First-principles data

Compound & Space group & System & Functional & Remark & Result & experiment \\
\hline
TiO$_{2}$ & No. 152 & uniaxial strain ∥ [11$\bar{2}$0]: -0.5% & PET-MAD-S 1.6+D3(BJ) (machine-learned potential) & - & E$_{strained}$ − E$_{unstrained}$ 0.076 meV atom⁻¹; tension-positive uniaxial stress -0.235 GPa & - \\
SnReS3Se & P3m1 & - & rev-vdW-DF2 & - & electronic DOS in a window of about ±0.2 eV centered on the Fermi energy 0.476 states/eV per atom; spin polarisation near the Fermi level 61.56 %; largest single-site spin moment (m$_{max}$) 0.809 μ_B & - \\
ordered AlTe$_{0.25}$Se$_{0.25}$S$_{0.5}$ & No. 156 & - & PBE+D3(BJ) & - & effective mass of electrons 0.72 mₑ & - \\
CeO$_{2}$ & No. 141 & - & GGA-PBE & without LO-TO splitting & highest phonon wavenumber at q = 0 (without LO–TO splitting) 457 cm^-1 & CeO2 (fluorite, Fm-3m): highest zone-centre phonon = 465 cm⁻¹ \\
WSSe & No. 8 & (100) in-plane biaxial strain of +1.6%, no out-of-plane cell relaxation & DFT-LDA & - & hole effective mass (harmonic mean over directions) 0.675 mₑ & - \\
ordered Sn$_{0.0625}$Ge$_{0.0625}$Si$_{0.875}$ & No. 115 & - & rSCAN & doubtful: it includes the strain energy of another functional's geometry & E$_{f}$ 0.05 eV/atom & - \\
MgBr$_{2}$ & No. 63 & at the lattice parameters of MgCl$_{2}$ & GGA-PBEsol & - & nearest-neighbor distance averaged over all atoms 2.415 Å; avg. 1NN shell distance (Br site) 2.446 Å & - \\
K$_{5}$AuSb$_{2}$ & No. 166 & - & MACE-MPA-0 (machine-learned potential) & - & E$_{f}$ -0.48 eV/atom & - \\
ordered Ge$_{1.5}$Si$_{1.5}$N$_{4}$ & No. 5 & +1.6% (001) biaxial strain & PBEsol+D3(BJ) & - & effective mass of electrons 0.34 mₑ & - \\
cubic Cu$_{2}$Te & - & 9 GPa & PET-OMat-S (machine-learned potential) & - & lowest optical phonon frequency at Γ (imaginary shown as negative) 123.3 cm^-1 & - \\
K$_{4}$AgAuBiSb & No. 8 & - & SevenNet-0 (machine-learned potential) & - & V/N 35.5 Å³/atom & - \\
Ru2GeSi & P4/mmm & - & PET-OMat-S (machine-learned potential) & - & bulk modulus B 226 GPa & - \\
Ir$_{2}$Cu & No. 140 & -1% (001) biaxial strain & GGA-PBEsol & - & lattice strain Δd/d$_{0}$ of the (001) planes 1.160 % & - \\
ordered In$_{0.5}$Ga$_{0.5}$S & No. 160 & - & PBE+D3(BJ) & - & bulk modulus B 32 GPa & - \\
ZnGeO$_{2}$ & No. 36 & - & GGA-PBEsol & doubtful & cell parameter a 4.250 Å & - \\
β-quartz GeO$_{2}$ & No. 180 & - & GGA-PBE & - & theoretical energy gap 2.82 eV & GeO2 (rutile, P42/mnm): band gap = 4.6 eV \\